Calculated properties

Compound & Space group & Case & Functional & Result & experiment \\
\hline
calcium-ferrite-type CaCo$_2$O$_4$ & - & - & PBE+U & unit-cell parameter a 8.851 Å; lattice parameter b 2.927 Å; length of lattice vector c 10.34 Å & a = 8.789, b = 2.901, c = 10.282 Å (powder X-ray diffraction, on the paper's own axes) \\
CoAg2Cu & R3m & -1% uniaxial strain along [0001] & PBE & unit-cell parameter a 2.763 Å; length of lattice vector c 26.73 Å; density 9.535 g/cc; average nearest-neighbour interatomic distance 2.629 Å; shortest Cu–X distance (X in the first shell) 2.510 Å; distance from copper to the furthest atom in its first coordination sphere 2.763 Å & - \\
diplatinum silicide & I4/mmm & +1% (001) biaxial strain & PBEsol & unit-cell parameter a 3.969 Å; length of lattice vector c 5.864 Å; density 15.04 g/cc; average nearest-neighbour interatomic distance 2.467 Å; shortest Pt–X distance (X in the first shell) 2.467 Å; distance from platinum to the furthest atom in its first coordination sphere 2.932 Å & unstrained Pt2Si (tetragonal, I4/mmm): a = 3.933, c = 5.91 Å; unstrained Pt2Si (α, ZrH2 type, I4/mmm): density 15.196 g/cm³ (at 34 at.% Si, X-ray density) \\
MoRu3 & P3m1 & +3% uniaxial strain along [0001] & r2SCAN & unit-cell parameter a 2.710 Å; length of lattice vector c 36.05 Å; density 11.56 g/cc; average nearest-neighbour interatomic distance 2.693 Å; shortest Mo–X distance (X in the first shell) 2.710 Å; distance from molybdenum to the furthest atom in its first coordination sphere 3.032 Å & - \\
CaMgCl4 & C2/m & +2% uniaxial strain along [010] & PBE+D3(BJ) & unit-cell parameter a 13.33 Å; lattice parameter b 3.913 Å; length of lattice vector c 6.675 Å; density 2.277 g/cc; average nearest-neighbour interatomic distance 2.556 Å; shortest Cl–X distance (X in the first shell) 2.485 Å & - \\
TlReS$_4$ & I4$_1$/amd & at 3 gigapascals & PBE & unit-cell parameter a 6.395 Å; length of lattice vector c 16.07 Å; density 5.243 g/cc; average nearest-neighbour interatomic distance 2.309 Å; shortest S–X distance (X in the first shell) 2.143 Å; distance from sulfur to the furthest atom in its first coordination sphere 2.143 Å & - \\
SnGeSb$_4$Se$_8$ & Cm & +3% (010) biaxial strain & PBEsol & unit-cell parameter a 13.14 Å; lattice parameter b 5.649 Å; length of lattice vector c 11.81 Å; density 5.475 g/cc; average nearest-neighbour interatomic distance 2.656 Å; shortest Sb–X distance (X in the first shell) 2.603 Å & - \\
Fe$_3$PtNi$_4$ & P4/mmm & uniaxial [001] strain of +1% & PBEsol & unit-cell parameter a 5.040 Å; length of lattice vector c 3.603 Å; density 10.84 g/cc; average nearest-neighbour interatomic distance 2.498 Å; shortest Pt–X distance (X in the first shell) 2.520 Å; distance from platinum to the furthest atom in its first coordination sphere 2.555 Å & - \\
GaAlBN$_3$ & P3m1 & at 4.5 gigapascals & PBE & unit-cell parameter a 2.970 Å; length of lattice vector c 14.59 Å; density 4.455 g/cc; average nearest-neighbour interatomic distance 1.732 Å; shortest N–X distance (X in the first shell) 1.510 Å; distance from nitrogen to the furthest atom in its first coordination sphere 1.948 Å & - \\
α-Rh$_2$As & - & - & r2SCAN & unit-cell parameter a 5.695 Å; density 10.09 g/cc; average nearest-neighbour interatomic distance 2.466 Å & a = 5.674 Å (α, anti-CaF2 type (C1)) \\
In$_6$P$_2$As$_3$Sb & P3m1 & +1% (0001) biaxial strain & r2SCAN & unit-cell parameter a 4.017 Å; length of lattice vector c 20.04 Å; density 6.505 g/cc; average nearest-neighbour interatomic distance 2.796 Å; shortest Sb–X distance (X in the first shell) 3.086 Å; distance from antimony to the furthest atom in its first coordination sphere 3.126 Å & - \\
WMoO$_6$ & P4/nmm & - & PBEsol & unit-cell parameter a 5.287 Å; length of lattice vector c 7.978 Å; density 5.596 g/cc; average nearest-neighbour interatomic distance 1.810 Å; shortest W–X distance (X in the first shell) 1.738 Å; distance from tungsten to the furthest atom in its first coordination sphere 1.896 Å & - \\
Sn$_2$Ge$_3$Si$_3$ & P3m1 & at 8 gigapascals & PBEsol & unit-cell parameter a 3.944 Å; length of lattice vector c 13.10 Å; density 5.080 g/cc; average nearest-neighbour interatomic distance 2.404 Å; shortest Si–X distance (X in the first shell) 2.338 Å; distance from silicon to the furthest atom in its first coordination sphere 2.520 Å & - \\
HfZrTiSiO$_8$ & P2 & +2% (100) biaxial strain & r2SCAN & unit-cell parameter a 5.300 Å; lattice parameter b 5.525 Å; length of lattice vector c 5.680 Å; density 5.406 g/cc; average nearest-neighbour interatomic distance 1.889 Å; shortest O–X distance (X in the first shell) 1.802 Å & - \\
Mn$_2$GaAlSn$_2$ & P4mm & spins antiparallel between neighbouring (001) planes & PBE & unit-cell parameter a 4.153 Å; length of lattice vector c 6.241 Å; density 6.851 g/cc; average nearest-neighbour interatomic distance 2.664 Å & - \\
SnZrN$_2$ & Ima2 & - & PBEsol & unit-cell parameter a 6.004 Å; lattice parameter b 8.019 Å; length of lattice vector c 5.616 Å; density 5.845 g/cc; average nearest-neighbour interatomic distance 2.092 Å & - \\
HfSi$_3$C$_2$Ge$_2$ & P3m1 & at 12 gigapascals & PBE & unit-cell parameter a 3.102 Å; density 6.389 g/cc; average nearest-neighbour interatomic distance 2.075 Å; shortest Hf–X distance (X in the first shell) 2.199 Å; distance from hafnium to the furthest atom in its first coordination sphere 2.199 Å; ΔV/V -8.365 % & - \\
Zn$_4$S$_3$Se & P3m1 & - & PBEsol & unit-cell parameter a 3.832 Å; length of lattice vector c 12.56 Å; density 4.538 g/cc; average nearest-neighbour interatomic distance 2.331 Å & - \\
NbTi3Si4 & Pmmm & +0.5% biaxial strain in the (001) plane & PBEsol & unit-cell parameter a 3.567 Å; lattice parameter b 4.334 Å; length of lattice vector c 7.529 Å; density 4.978 g/cc; average nearest-neighbour interatomic distance 2.584 Å; shortest Nb–X distance (X in the first shell) 2.621 Å & - \\
RuCo2Ni2Si10 & R-3m & +2% biaxial strain in the (0001) plane & PBE & unit-cell parameter a 3.878 Å; length of lattice vector c 47.55 Å; density 4.963 g/cc; average nearest-neighbour interatomic distance 2.327 Å; shortest Ni–X distance (X in the first shell) 2.341 Å; distance from nickel to the furthest atom in its first coordination sphere 2.413 Å & - \\
InAlP2 & P-4m2 & - & PBE & unit-cell parameter a 4.044 Å; length of lattice vector c 5.731 Å; density 3.610 g/cc; average nearest-neighbour interatomic distance 2.442 Å; shortest P–X distance (X in the first shell) 2.404 Å; distance from phosphorus to the furthest atom in its first coordination sphere 2.557 Å & - \\
orthorhombic perovskite rubidium niobate & - & +2% (001) biaxial strain & PBEsol & unit-cell parameter a 4.064 Å; lattice parameter b 5.910 Å; length of lattice vector c 5.765 Å; density 5.429 g/cc; average nearest-neighbour interatomic distance 2.084 Å; shortest Nb–X distance (X in the first shell) 1.865 Å & RbNbO3 (Amm2): a = 3.991, b = 5.822, c = 5.864 Å (300 K, diffraction, on the paper's own axes) \\
In$_8$N$_7$As & Cm & +2% (100) biaxial strain & PBE & unit-cell parameter a 24.54 Å; lattice parameter b 3.701 Å; length of lattice vector c 6.531 Å; density 6.336 g/cc; average nearest-neighbour interatomic distance 2.223 Å; shortest As–X distance (X in the first shell) 2.543 Å & - \\
HfWO5 & Pm & +3% biaxial strain in the (100) plane & PBEsol & unit-cell parameter a 3.846 Å; lattice parameter b 3.906 Å; length of lattice vector c 6.743 Å; density 7.409 g/cc; average nearest-neighbour interatomic distance 1.914 Å; shortest W–X distance (X in the first shell) 1.790 Å & - \\
Ta$_2$Nb$_2$V$_2$C$_5$N & Pm & - & PBEsol & unit-cell parameter a 5.036 Å; lattice parameter b 5.830 Å; length of lattice vector c 5.043 Å; density 9.199 g/cc; average nearest-neighbour interatomic distance 2.078 Å; conventional-cell β 118.1 deg & - \\
MoReS$_6$ & P4/m & at 2 gigapascals & PBEsol & unit-cell parameter a 5.922 Å; length of lattice vector c 4.542 Å; density 4.947 g/cc; average nearest-neighbour interatomic distance 2.184 Å; shortest Mo–X distance (X in the first shell) 2.271 Å; distance from molybdenum to the furthest atom in its first coordination sphere 2.339 Å & - \\
NbMoRuCo & Pmmm & -0.5% (100) biaxial strain & PBEsol & unit-cell parameter a 3.719 Å; lattice parameter b 3.837 Å; length of lattice vector c 3.899 Å; density 10.41 g/cc; average nearest-neighbour interatomic distance 2.672 Å; shortest Co–X distance (X in the first shell) 2.672 Å & - \\
Chevrel-phase Mo$_6$PbS$_8$ & - & -1.2% (0001) biaxial strain & PBEsol & unit-cell parameter a 8.972 Å; length of lattice vector c 11.51 Å; density 6.450 g/cc; average nearest-neighbour interatomic distance 2.419 Å; shortest Mo–X distance (X in the first shell) 2.371 Å; distance from molybdenum to the furthest atom in its first coordination sphere 2.762 Å & unstrained Mo6PbS8 (R-3): a = 9.198, c = 11.442 Å (diffraction); unstrained Mo6PbS8 (Chevrel, R-3): density 6.18 g/cm³ \\
MoPI & P$\bar{6}$m2 & at 3 gigapascals & PBE+D3(BJ) & unit-cell parameter a 3.312 Å; length of lattice vector c 12.07 Å; density 7.356 g/cc; average nearest-neighbour interatomic distance 2.598 Å; shortest Mo–X distance (X in the first shell) 2.422 Å; distance from molybdenum to the furthest atom in its first coordination sphere 2.774 Å & - \\
NbV$_2$In & Ama2 & +1.5% (001) biaxial strain & PBE & unit-cell parameter a 5.148 Å; lattice parameter b 6.965 Å; length of lattice vector c 7.543 Å; density 7.603 g/cc; average nearest-neighbour interatomic distance 2.621 Å; shortest Nb–X distance (X in the first shell) 2.562 Å & - \\
In$_2$Al$_3$N$_5$ & R$\bar{3}$m & - & PBE & unit-cell parameter a 3.057 Å; length of lattice vector c 38.00 Å; density 6.164 g/cc; average nearest-neighbour interatomic distance 2.130 Å; shortest N–X distance (X in the first shell) 2.083 Å; distance from nitrogen to the furthest atom in its first coordination sphere 2.300 Å & - \\
Ga4AsSb3 & Cm & at 0.5 GPa & r2SCAN & unit-cell parameter a 14.06 Å; lattice parameter b 4.251 Å; length of lattice vector c 7.350 Å; density 5.522 g/cc; average nearest-neighbour interatomic distance 2.550 Å; shortest As–X distance (X in the first shell) 2.460 Å & - \\